Calculated properties

GaAlCd2Y6S14 (P3, trigonal)
functional: DFT-PBEsol
E_f: -1.6 eV/atom

InScSiGeO7 (P1, triclinic)
functional: DFT (LDA)
remark: doubtful: it includes the strain energy of another functional's geometry
E_f: -2.7 eV/atom

scheelite-type AgTcO4 (I41/a)
functional: PW91
E_f: -1.3 eV/atom

ordered Ta0.5Nb0.5C (C2/m, monoclinic)
functional: RPBE
remark: doubtful: it includes the strain energy of another functional's geometry
E_f: -0.6 eV/atom

orthorhombic tridymite (SiO2) (C222_1, orthorhombic)
functional: DFT-PBEsol
remark: doubtful: it includes the strain energy of another functional's geometry
E_f: -2.9 eV/atom
measured: SiO2 (alpha, P3121): formation enthalpy -910.94 kJ/mol (298 K)

ordered Hf0.5Ti0.5O2 (P2_12_12, orthorhombic)
functional: DFT-PBEsol
E_f: -3.4 eV/atom
measured: HfTiO4 (orthorhombic alpha-PbO2 type, disordered, Pbcn): formation enthalpy -2034 kJ/mol (powder, 298 K, oxide-melt solution calorimetry with tabulated oxide enthalpies)

Ni3Fe2 (Immm, orthorhombic)
functional: DFT-r2SCAN
remark: doubtful: it includes the strain energy of another functional's geometry
E_f: -0.1 eV/atom

ordered In0.5Ga0.5Se (R3m, rhombohedral), sheet, 1L
functional: PET-MAD-S 1.6+D3(BJ) (machine-learned potential)
E_f: -0.6 eV/atom

SnCd2GeO6 (R3, rhombohedral)
functional: DFT-PBE
remark: doubtful: it includes the strain energy of another functional's geometry
E_f: -1.3 eV/atom

ordered Si0.5Ge0.5 (P6_3mc, hexagonal)
functional: DFT-PBEsol
E_f: 0.0 eV/atom

FeZr2 (I4/mcm, tetragonal)
functional: DFT (LDA)
remark: doubtful: it includes the strain energy of another functional's geometry
E_f: -0.1 eV/atom

SnSrP (P4/nmm, tetragonal)
functional: DFT-PBEsol
E_f: -0.8 eV/atom